At the PBEsol+DMFT level, trigonal Al₃VC₂P₂ (P-3m1, no. 164) shows a largest long-lived d-shell local moment in the paramagnetic state of 0.291 μB, a largest instantaneous d-electron local moment of 1.808 μB and a quasi-particle mass in units of the bare band mass of 1.184.
According to DFT-PBEsol, tetragonal Sc₄Zr₂Al₂SiC (I4/mmm, no. 139) (ε_[100] = -1.2%, uniaxial) has an average DOS within approximately ±0.2 eV of the Fermi level of 0.469 states/eV per atom, an energy relative to the unstrained structure of 1.122 meV atom⁻¹ and a σ_uniaxial (tensile > 0) of -1.425 GPa.
At the DD-r²SCANH level, monoclinic Ba₂BiNbO₆ (C2/m, no. 12) shows a calculated smallest direct gap of 3.472 eV. When Ba2BiNbO6 (double perovskite, R-3) is measured, the smallest direct gap is 3.24 eV (film, UV-vis transmission and reflection).
According to DFT-PBEsol, Ga2AlAs2Bi (P3m1) has an elastic stiffness c44 of 23.46 GPa, a Hill-averaged Poisson ratio of 0.295, a speed of sound (longitudinal, polycrystalline) of 4.032 km s⁻¹, a shear sound speed (polycrystalline) of 2.173 km s⁻¹ and a θD from the mean sound velocity of 245.0 K.
At the DD-RSH-CAM level, tetragonal SeO₃ (P-42₁c, no. 114) (4 GPa) shows a calculated band-gap energy of 6.20 eV.
According to DFT (LDA), tetragonal SrGa₆ (P4/mmm, no. 123) has a calculated band-gap energy of 0.00 eV.
At the DFT (r2SCAN) level, Sc3AlN4 (P2/m) shows a formation energy of -1.93 eV/atom.
At the LDA (VWN) level, tetragonal IrMn (P4/mmm, no. 123) ((001)-plane biaxial strain: +1%) shows a calculated band-gap energy of 0.00 eV.
At the DSH level, orthorhombic ScNbO₄ (Cmmm, no. 65) (ε_[100] = +1.6%, uniaxial) shows a calculated band-gap energy of 4.22 eV. When unstrained ScNbO4 (monoclinic wolframite-type, P2/c) is measured, the band gap is 4.8 eV (powder, UV-vis diffuse reflectance).
At the DFT (LDA) level, tetragonal Ti₂MnIn (P4/mmm, no. 123) (8 GPa) shows an atomic volume of 14.3 Å3/atom.
According to hybrid DFT (HSE06), monoclinic Sr₂MnWO₆ (P2₁/c, no. 14) ((100)-plane biaxial strain: +2.4%) (remark: not the ground state) has a maximum local spin moment of 4.446 μB, an energy relative to the unstrained structure of 10.86 meV atom⁻¹ and a half-trace of the in-plane stress tensor (compression negative) of 5.505 GPa. Experimentally, unstrained Sr2MnWO6 (P21/c) has an ordered moment of 4.54 μB (for Mn, 2.4 K, neutron powder diffraction).
According to DFT (r2SCAN), SrAuAl2Ge (I4mm) (at 0.5 GPa) has an atomic volume of 20.7 Å3/atom.
At the hybrid DFT (HSE06) level, tetragonal Mg₂ZrNi₄Ge (P4/mmm, no. 123) shows a calculated band-gap energy of 0.00 eV.
At the DFT-PBEsol level, Hg2Zn3S5 (R3m) (-3% uniaxial strain along [1-100], other dimensions held) shows an energy relative to the unstrained structure of 6.347 meV atom⁻¹ and a σ_uniaxial (tensile > 0) of -2.998 GPa.
According to vdW-DF, monoclinic VSn₂S₄Se₂ (C2/m, no. 12) has an average DOS within approximately ±0.2 eV of the Fermi level of 0.562 states/eV per atom, a spin polarization around the Fermi energy of 66.02 % and a maximum local spin moment of 1.266 μB.
According to MACE-MPA-0 (machine-learned potential), tetragonal Hf₅RhIr₄ (P4/mmm, no. 123) has a polycrystalline shear modulus in the Voigt-Reuss-Hill approximation of 24.01 GPa, a Young's modulus (Voigt–Reuss–Hill average) of 68.67 GPa, an elastic stiffness c11 of 159.1 GPa, an elastic stiffness c12 of 155.3 GPa, an elastic stiffness c13 of 183.9 GPa and an elastic stiffness c33 of 272.7 GPa.